La21Mn8In7C12 (Fm-3m) by DFT (r2SCAN) -> volume 24.2 Å³/atom
cobaltic sulfide (R3̄c) by DFT (r2SCAN) -> volume 13.9 Å³/atom
Y₂Au₂GeSi (P6̄m2) by DFT (r2SCAN) -> volume 21.0 Å³/atom
Ti₈In₄BN₃ (P3̄m1) by DFT (r2SCAN) -> volume 14.8 Å³/atom
RbMgAsCl₆ (P312) by r²SCAN+rVV10 -> volume 29.1 Å³/atom
Ba₂Mg₄AgIn₃ (P4̄m2) by DFT (r2SCAN) -> volume 29.3 Å³/atom
Rb2PbGeCl6 (P1) by r²SCAN+rVV10 -> volume 30.6 Å³/atom
Rh₂MnIn (P4/mmm) by DFT (r2SCAN) -> volume 15.3 Å³/atom
Sc₄Ni₂RhGa (R3̄m) by DFT (r2SCAN) -> volume 16.7 Å³/atom
HfCoRh₄Zn₂ (P4/mmm) by DFT (r2SCAN) -> volume 14.1 Å³/atom
K3Cd2Cl7 (I4/mmm) by r²SCAN+rVV10 -> volume 28.3 Å³/atom
Rb3La3ZrSe8 (R-3m) by r²SCAN+rVV10 -> volume 34.3 Å³/atom
ordered AgGa₂.₅Al₂.₅ (C2/m) by DFT (r2SCAN) -> volume 17.4 Å³/atom
ordered V₃Ge₀.₇₅Si₀.₂₅ (Pmmm) by DFT (r2SCAN) -> volume 13.2 Å³/atom
La₆Si₂N (P2₁/c) by DFT (r2SCAN) -> volume 29.4 Å³/atom
CeMg₁₂ (I4/mmm) by DFT (r2SCAN) -> volume 24.1 Å³/atom
Sr₂ZnBi₂ (Pbcm) by r²SCAN+rVV10 -> volume 33.4 Å³/atom
VOF2 (P1) by r²SCAN+U -> volume 12.5 Å³/atom
PdCuAg (C2/m) by DFT (r2SCAN) -> volume 14.6 Å³/atom
TaCoP (P2₁/m) by DFT (r2SCAN) -> volume 12.5 Å³/atom
Mg2TiRh4In (P4/mmm) by DFT (r2SCAN) -> volume 15.0 Å³/atom
Au₈GaSi₂ (C2/m) by DFT (r2SCAN) -> volume 17.8 Å³/atom
Ta3NbMn8 (P3m1) by DFT (r2SCAN) -> volume 14.4 Å³/atom
Pt₂AuGa (P4/mmm) by DFT (r2SCAN) -> volume 15.5 Å³/atom
Na₅AmNbP₄ (Cc) by DFT (r2SCAN) -> volume 24.3 Å³/atom
YNiGe (Pnma) by DFT (r2SCAN) -> volume 17.6 Å³/atom
Cu₂Zn₅Ga₁₂ (C2/m) by DFT (r2SCAN) -> volume 17.2 Å³/atom
Lu₂MgWO₆ (P1) by r²SCAN+U -> volume 11.8 Å³/atom
Pb7TeO13 (R3m) by DFT (r2SCAN) -> volume 15.4 Å³/atom
SrGaSn (P3m1) by DFT (r2SCAN) -> volume 28.8 Å³/atom; vs expt.: SrGaSn (P63/mmc): volume 27.91 Å³/atom (diffraction)
Sc3FeSi3 (Pnma) by DFT (r2SCAN) -> volume 16.8 Å³/atom
C₂₄H₃₂FeN₈O₄ (P1̄) by r²SCAN+rVV10 -> volume 9.5 Å³/atom